First-principles data

Calculations on MoN [P63/mmc] (-1% biaxial strain in the (0001) plane) with DFT (LDA) (remark: without LO-TO splitting) yield a highest optical phonon frequency at Γ of 642 1/cm.
When SiO2 (P42/mnm) is measured, the optical gap is 8.75 eV (single crystal, 290 K, optical absorption threshold). Calculations on SiO2 [#33] with LAK yield a calculated minimum vertical band gap of 6.057 eV.
With SevenNet-0 (machine-learned potential), we obtain for Sr4RhTaO8 [C2/m] a bulk modulus K of 115 GPa.
With HSE06@PBE, we obtain for ordered Hf0.5Zr0.5Se2 [#59] a calculated bandgap of 1.1 eV.
Calculations on a 2D sheet of TiSnS4 with DFT-HSE06 (remark: doubtful: the step to a band edge, which was taken from another method's bands, may not hold here) yield an ionization energy of 6.9 eV.
Calculations on K3ScF6 [Fm-3m] (on the lattice of K3FeF6) with DFT-PBEsol yield a mean nearest-neighbour distance of 2.255 Å and an average nearest-neighbor distance at the 6-coordinate Sc site of 1.988 Å.
Calculations on ordered GaAs0.5Sb0.5 [#156] with PET-OMat-S (machine-learned potential) (remark: without LO-TO splitting) yield a highest optical phonon frequency at Γ of 233 1/cm.
Calculations on a sheet of HfSn2S5Se with DFT-PBE yield an ionization energy of 6.1 eV.
With DFT-r2SCAN, we obtain for antifluorite K2PtBr6 (shear strain of +1.2% between the [110] and [001] directions) an electron effective mass m* of 0.47 mₑ.
With DFT-PBEsol, we obtain for Sc2LuAlO6 [P-6m2] a wavenumber of the lowest-lying optical phonon at the Brillouin zone centre (negative if imaginary) of -152.6 1/cm.
Calculations on Sn4Ge2SeTe5 [#156] ((0001)-plane biaxial strain: +1.5%) with DFT-PBEsol yield a calculated minimum vertical band gap of 0.181 eV.
With DFT-r2SCAN, we obtain for 2H-BaMnO3 [#194] a wavenumber of the lowest-lying optical phonon at the Brillouin zone centre (negative if imaginary) of 24.01 1/cm.
Calculations on MnCoPtNi [Pmmm] (-0.75% biaxial strain in the (100) plane) with DFT-PBEsol yield a unit-cell edge length a of 3.613 Å, a lattice parameter b of 3.590 Å, a c-axis length of 3.651 Å, a density of 12.89 g/cm3, a mean nearest-neighbour distance of 2.546 Å and a minimum first-shell distance around Pt of 2.546 Å.
Measurements on unstrained LaLuO3 (perovskite, Pnma) find an optical gap of 5.6 eV. With PBE+D3(BJ), we obtain for LaLuO3 [P3m1] (+0.75% biaxial strain in the (0001) plane) a calculated bandgap of 4.1 eV.
Calculations on Zn5S2Se2Te [I-4m2] with DFT-PBE yield an average volume per atom of 23 Å³/atom.
With DFT (LDA), we obtain for TiF2Br2 [#65] ((010)-plane biaxial strain: +1.6%) a calculated bandgap of 0.5 eV.